DFT results

compound  space group  system  functional  remark  result  measured
orthorhombic BaMgLa2O5  Immm  -  TASK  doubtful  m_h* (harmonic average over directions) 2.045 m_e  -
tetragonal Pu3Sn  P4mm  (100)-plane biaxial strain: +1.5%  HSE03  -  magnetic moment per atom 0.00 Bohr magnetons per atom  -
trigonal ZrSn3Se8  P-3m1  sheared by +3.38% between the [11-20] and [0001] axes  r2SCAN+D3(BJ)  -  strain energy per atom 0.858 meV/atom; τ_shear 0.308 GPa  -
cubic Ge7C  P-43m  -  PBEsol  -  volume per atom 19.8 Å^3/atom  -
ThOF2  Pmmn  -  HSE06  -  calculated E_g^dir 6.510 eV; m_h* (harmonic average over directions) 0.983 m_e  -
hexagonal close-packed niobium  -  -  GW (G0W0@PBEsol)  -  calculated VBM–CBM gap 0.00 eV  Nb (Im-3m): band gap = 0 eV (a metal, no gap)
hexagonal Pd3Ir  P6_3/mmc  -  PET-OMat-S (machine-learned potential)  without LO-TO splitting  highest phonon wavenumber at q = 0 (without LO–TO splitting) 222 1/cm  -
monoclinic MoSeTe  Cm  (100) biaxial strain, ε_∥ = -1.5%, ε_⊥ = 0  rev-vdW-DF2  doubtful  average electron effective mass 0.50 m_e  -
orthorhombic Hf2FePb  Cmcm  -  HSE06  doubtful: it includes the strain energy of another functional's geometry  enthalpy of formation 0.03 eV per atom  -
cubic VFeCoGa  F-43m  uniaxially strained by -0.8% along [001]  r²SCAN  doubtful  density of states within about 0.2 eV of the Fermi energy 0.608 states/eV per atom; ⟨v_F⟩ 2.040 10⁵ m/s; spin polarisation near the Fermi level 60.67 %; largest single-site spin moment (m_max) 1.114 μB; strain energy per atom 0.277 meV/atom; uniaxial stress σ (positive in tension) -0.706 GPa  -
tetragonal tin monoxide  I4/m  (100)-plane biaxial strain: -2.4%  rev-vdW-DF2  -  average electron effective mass 0.53 m_e  -
Sr2FeWO6  Fm-3m  spins ferromagnetic  HSE06  doubtful: the run may have ended in a false, metastable or unconverged electronic or spin state  largest single-site spin moment (m_max) 0.000 μB  Sr2FeWO6 (P21/c): ordered moment = 3.86 μB (for Fe, 10 K, neutron powder diffraction)
tetragonal MgCoPt2B  P4/mmm  -  LDA  doubtful: the cell is unstable against strain in DFT  elastic stiffness coefficient c11 420.1 GPa; elastic stiffness coefficient c12 109.2 GPa; elastic stiffness coefficient c13 108.1 GPa; elastic stiffness coefficient c33 357.9 GPa; elastic stiffness coefficient c44 69.50 GPa  -
tetragonal GaScB2N4  I-4m2  -  optB88-vdW  doubtful: the gap is so narrow that the bands may be inverted  average electron effective mass 0.17 m_e  -
trigonal MgHgCdS3  P3m1  fixed MgHgZnS3 cell  PBEsol  -  lowest zone-centre optic mode frequency (negative when imaginary) 14.05 1/cm  -
orthorhombic Pt2NiAl3  Ibam  -  SevenNet-l3i5 (machine-learned potential)  -  enthalpy of formation -0.62 eV per atom  -
trigonal La2Au6Tl  P-3m1  fixed La2Au6Al cell  vdW-DF3-opt2  -  calculated VBM–CBM gap 0.00 eV  -
orthorhombic MgCd2Y3Au2Ag  Amm2  ordering with Amm2 symmetry, 33% of pairs unlike  TM  doubtful: it includes the strain energy of another functional's geometry  total energy with respect to the Amm2 configuration with 67% unlike-atom pairs 4.503 meV/atom  -
orthorhombic Zn2CdO3  Cmc2_1  -  r²SCAN  -  volume per atom 13.1 Å^3/atom  -
cubic Mn4Ru8SbAs3  Pm-3m  uniaxially strained by -1.5% along [001]  PET-OMat-S (machine-learned potential)  -  volume per atom 14.1 Å^3/atom  -
orthorhombic KLaTi2O6  Amm2  -  TPSS  doubtful  m_h* (harmonic average over directions) 1.395 m_e  -
triclinic Pb5SiO8  P-1  -  rev-vdW-DF2  -  strong optical absorption onset E_onset at 10 μm⁻¹ 2.352 eV; reflectivity at 589 nm 27.77 %; RI at 589 nm 3.224; extinction coefficient k at 589 nm 0.116; RI at 193 nm 1.718; extinction coefficient k at 193 nm 1.479  -
monoclinic In5GaN5As  Cm  (001)-plane biaxial strain: +2%  PBEsol  -  density of states within about 0.4 eV of the Fermi energy 0.073 states/eV per atom; strain energy per atom 7.166 meV/atom; average in-plane normal stress (+ tensile, − compressive) 3.437 GPa  -
monoclinic PdTeI2  P2_1/m  sheared by +0.75% between the [100] and [010] axes  LDA  -  strain energy per atom 0.102 meV/atom; τ_shear 0.152 GPa  -